According to PET-OMat-S (machine-learned potential), ordered ZnTe0.5S0.5 in P-4m2 has a volume of 24.7 Å³ per atom.
At the PET-OMAD-S (machine-learned potential) level, W2MoS8O in Cmmm shows a volume of 25.9 Å³ per atom.
At the PET-OMAD-S (machine-learned potential) level, YSc2InN4 in I-4m2 shows a volume of 12.3 Å³ per atom.
At the PBEsol level, Ge3SnSi2N8 in Pm shows a volume of 12.5 Å³ per atom.
According to SevenNet-l3i5 (machine-learned potential), ordered ZnS0.5Se0.5 in P3m1 has a volume of 22.0 Å³ per atom.
At the PBE level, M'-type yttrium orthotantalate shows a volume of 12.6 Å³ per atom. In the lab, it shows a volume of 12.22 Å³/atom (diffraction).
According to PET-OMat-S (machine-learned potential), δ-Ni2Al3 has a volume of 13.8 Å³ per atom.
According to PBEsol, YSc2In2N5 in C2/m has a volume of 12.3 Å³ per atom.
At the PET-MAD-S 1.6 (machine-learned potential) level, CaMg4Y in P-6m2 shows a volume of 27.4 Å³ per atom.
According to PET-OMat-S (machine-learned potential), Ge2BiSb3Te8 in Cm has a volume of 34.6 Å³ per atom.
At the PBEsol level, Ag5Cl3IBr in Imm2 shows a volume of 22.1 Å³ per atom.
At the PET-OMAD-S (machine-learned potential) level, Sr3MgSe4 in Pm-3m shows a volume of 27.9 Å³ per atom.
At the PBEsol level, NaSbTe2 in P3m1 shows a volume of 38.2 Å³ per atom.
According to PET-OMAD-S (machine-learned potential), ScVB2 in Pmn2_1 has a volume of 10.6 Å³ per atom.
At the SevenNet-0 (machine-learned potential) level, PtPdSi2 in Pmc21 shows a volume of 15.3 Å³ per atom.
According to PBE+D3(BJ), Hg2GeO4 in Fddd has a volume of 15.2 Å³ per atom. In the lab, it shows a volume of 14.35 Å³/atom (diffraction).